Calculated properties

According to HSE06, orthorhombic GaAlO$_{3}$ (Pna2$_{1}$, orthorhombic) has a computed band gap of 5.45 eV. In the lab, GaAlO3 (alloy, R-3c) shows a band gap of 6.45 eV (film, XPS energy-loss onset).
According to HSE06, triclinic C$_{17}$H$_{15}$NO$_{2}$S (P$\bar{1}$, triclinic) has a computed band gap of 3.70 eV.
At the r2SCAN level, orthorhombic NbPtGe (Pnma, orthorhombic) shows a computed band gap of 0.00 eV. Experiment gives it a band gap of 0 eV (metallic, no gap).
According to r2SCAN, monoclinic FeAuO (Cm, monoclinic) has a computed band gap of 0.00 eV.
According to r2SCAN+rVV10, Li3CmI6 (C2) has a computed band gap of 2.66 eV.
According to r2SCAN, hexagonal Sr$_{2}$NiCuP$_{2}$ (P$\bar{6}$m2, hexagonal) has a computed band gap of 0.00 eV.
At the HSE06 level, monoclinic Rb$_{2}$Hf$_{6}$O$_{13}$ (C2/m, monoclinic) shows a computed band gap of 6.15 eV.
According to HSE06, monoclinic U$_{6}$ON$_{5}$ (C2/m, monoclinic) has a computed band gap of 0.00 eV.
According to HSE06, triclinic BaBr$_{4}$ (P$\bar{1}$, triclinic) has a computed band gap of 2.97 eV.
According to HSE06, trigonal K$_{3}$NiOs$_{2}$O$_{9}$ (P$\bar{3}$m1, trigonal) has a computed band gap of 0.00 eV.
At the r2SCAN level, cubic KNpF$_{6}$ (Fm$\bar{3}$m, cubic) shows a computed band gap of 1.33 eV.
According to HSE06, tetragonal Li$_{2}$CdNpF$_{8}$ (I$\bar{4}$, tetragonal) has a computed band gap of 3.94 eV.
According to r2SCAN, LiAgNpO5 (C2/c) has a computed band gap of 0.28 eV.
According to HSE06, stibioclaudetite (SbAsO$_{3}$) has a computed band gap of 4.50 eV.
According to HSE06, triclinic C$_{12}$H$_{18}$CdN$_{10}$O$_{10}$P$_{2}$ (P$\bar{1}$, triclinic) has a computed band gap of 4.30 eV.
At the HSE06 level, Cs3Rb2PuF9 (P-3m1) shows a computed band gap of 3.95 eV.